DFT results

- MoPt4 (space group I4/mmm): PET-OMAD-S (machine-learned potential) volume 15.0 Å³/atom
- BaSrMgAs2 (space group Cmc2_1): PET-OMAD-S (machine-learned potential) volume 29.8 Å³/atom
- La2Zn2SiGe (space group C222_1): HSE06 volume 22.8 Å³/atom
- rhombohedral SmOF: r²SCAN volume 14.2 Å³/atom
- Pb4CdS5 (space group Immm): HSE06 volume 25.3 Å³/atom
- AlInGa10P8As4 (space group Cm): SevenNet-0 (machine-learned potential) volume 22.1 Å³/atom
- WRh3 (space group Pm-3m): r²SCAN volume 14.1 Å³/atom [lab value: WRh3 (P63/mmc): volume 14.00 Å³/atom (diffraction)]
- Fr2PdH6 (space group Fm-3m): PBEsol volume 20.4 Å³/atom
- Sc3AgRh2Ge3 (space group Amm2): SevenNet-l3i5 (machine-learned potential) volume 17.4 Å³/atom
- Y2C (space group P-3m1): MACE-MPA-0 (machine-learned potential) volume 24.1 Å³/atom [lab value: Y2C (R-3m): volume 22.71 Å³/atom (diffraction)]
- La3In2Ga (space group P-3m1): PET-OMAD-S (machine-learned potential) volume 27.9 Å³/atom
- KTlCdSnTe4 (space group I222): r2SCAN+SOC volume 34.3 Å³/atom
- ordered ZnSe0.125Te0.875 (space group Pmm2): r²SCAN volume 27.8 Å³/atom
- Ag2In2Sn (space group P4/mbm): r²SCAN volume 22.5 Å³/atom
- Cu2BiO4 (space group I4_1/a): SevenNet-0 (machine-learned potential) volume 11.9 Å³/atom
- In2AuCoSb2 (space group R-3m): r2SCAN+rVV10 volume 22.0 Å³/atom
- Ca3Mg4La (space group P4/mmm): r²SCAN volume 31.5 Å³/atom
- TaMoSiC3 (space group Cm): HSE06 volume 12.3 Å³/atom
- Rh6Al6Si2Ge (space group R-3): HISS volume 14.7 Å³/atom
- CoPtCu5 (space group Cm): PBEsol volume 12.0 Å³/atom
- In3GaAl2N4P2 (space group C2): r²SCAN volume 16.0 Å³/atom
- FePd2Ni6 (space group C2/m): EAM (force field) volume 12.0 Å³/atom
- Zr2Ni4GaSb (space group C2/m): r2SCAN+rVV10 volume 15.0 Å³/atom
- Li4HfTi3Rh4Pb4 (space group P-43m): LAK volume 17.0 Å³/atom
- Zr2C (space group P-3m1): r²SCAN volume 17.5 Å³/atom
- Nb6Se3S (space group Amm2): rev-vdW-DF2 volume 19.0 Å³/atom
- YCuW2O8 (space group P-1): vdW-DF volume 13.6 Å³/atom [lab value: YCuW2O8 (P1): volume 12.59 Å³/atom (diffraction)]
- SrAu2Sn2 (space group P4/nmm): r²SCAN volume 25.2 Å³/atom
- PuIn (space group P4/mmm): LDA volume 22.7 Å³/atom
- Pt2SSe2Te (space group P21): rVV10 volume 24.7 Å³/atom
- WRu3CoSi5 (space group P4mm): PBEsol volume 12.3 Å³/atom
- InGa2P2Sb (space group Cm): PBEsol volume 24.3 Å³/atom